First-principles data

B3LYP predicts that Ca₂MgSi₂O₇ (P-42₁m) has a V/N of 13.0 Å³/atom. Experiment gives Ca2MgSi2O7 (P-421m) a volume of 12.81 Å³/atom (diffraction).
r²SCAN gives rock salt CrN a ΔEf of -0.87 eV atom⁻¹. When it is measured, the formation enthalpy is -123.01 kJ/mol (298 K).
LAK gives c-Zr3N4 (I-43d) (on the r2SCAN structure) a calculated band gap Eg of 1.18 eV. As measured, Zr3N4 (I-43d) has a band gap of 1.6 eV (cubic (c-Zr3N4)).
r2SCANh predicts that CdCl2-type NiI₂ (R-3m) has a V/N of 31.5 Å³/atom.
PBEsol-1/2 gives GdCd₄O(BO₃)₃ (Cm) (r2SCAN-optimized structure) a calculated band gap Eg of 4.19 eV.
rVV10 gives Gd(NO₃)(OH)₂ (P2₁) a net spin moment of 0.78 Bohr magnetons per atom.
SCAN gives α-SrSiO₃ (C2/c) a V/N of 14.7 Å³/atom. Experiment gives SrSiO3 (C2/c) a volume of 14.92 Å³/atom (293 K, diffraction).
rev-vdW-DF2 predicts that Ni₂SiO₄ spinel has a V/N of 9.4 Å³/atom. When Ni2SiO4 (Fd-3m) is measured, the volume is 9.30 Å³/atom (293 K, diffraction).
vdW-DF-cx predicts that corundum-type V₂O₃ has a C33 of 421 GPa, a C44 of 162 GPa and a C66 of 100 GPa. In the lab, it shows a C33 of 332 GPa (trigonal, single crystal, 293 K, ultrasonic) and a C44 of 80 GPa (high-temperature metallic phase, 273 K).
r2SCAN0 predicts that calcite-type GaBO₃ has a ΔEf of -2.41 eV atom⁻¹.
vdW-DF2 gives CoP₂ (P2₁/c) a V/N of 14.5 Å³/atom.
PBEsol predicts that o-TbMnO₃ has an electronic dielectric constant of 10.1. Experiment gives it an electronic permittivity of 5.73 (orthorhombic distorted perovskite, single crystal, along c, infrared reflectivity).